Within MACE-MPA-0 (machine-learned potential), Co3Cu3Sn2 (Pmmm) (-1% uniaxial strain along [010]) is found to have a volume of 13.5 Å³/atom.
the In-Y-Ga compound InYGa (P-62m) was studied in PET-MAD-S 1.6 (machine-learned potential), where its volume equals 22.9 Å³/atom.
PbSnZn2Te4 (lead tin zinc telluride) (P3m1) was studied in HSE06, where its volume equals 36.4 Å³/atom.
Within PBEsol, Na2Ta2Se3S (P3m1) (-1% biaxial strain in the (0001) plane) is found to have a volume of 18.9 Å³/atom.
Sc8TiP6 (scandium titanium phosphide) (R-3) (at 1.5 GPa) was studied in PBEsol, where its volume equals 19.0 Å³/atom.
Within MACE-MPA-0 (machine-learned potential), the Hf-Zr-Cu-Ga compound HfZrCu2Ga2 (P-6m2) is found to have a volume of 16.4 Å³/atom.
SrCu3Al2 (P6/mmm) was studied in PBEsol+D3(BJ), where its volume equals 16.0 Å³/atom.
Y5Nb2O12 (yttrium niobium oxide) (C2/m) (+2% biaxial strain in the (001) plane) was studied in MACE-MPA-0 (machine-learned potential), where its volume equals 14.0 Å³/atom.
Within r²SCAN, the Mn-Ir-Ga compound MnIr2Ga4 (R-3m) is found to have a volume of 15.1 Å³/atom.
C10H8I2N2Pt (C2/c) (at 2 GPa) was studied in r2SCAN+D3(BJ)-ATM, where its volume equals 11.6 Å³/atom. Experiment gives C10H8I2N2Pt (C2/c) at ambient pressure a volume of 13.24 Å³/atom (295 K, diffraction).
Within PBEsol, the Hf-V-Co compound Hf3VCo4 (P4/mmm) is found to have a volume of 14.3 Å³/atom.
Pb3SnS4 (Pmma) was studied in MACE-MPA-0 (machine-learned potential), where its volume equals 26.9 Å³/atom.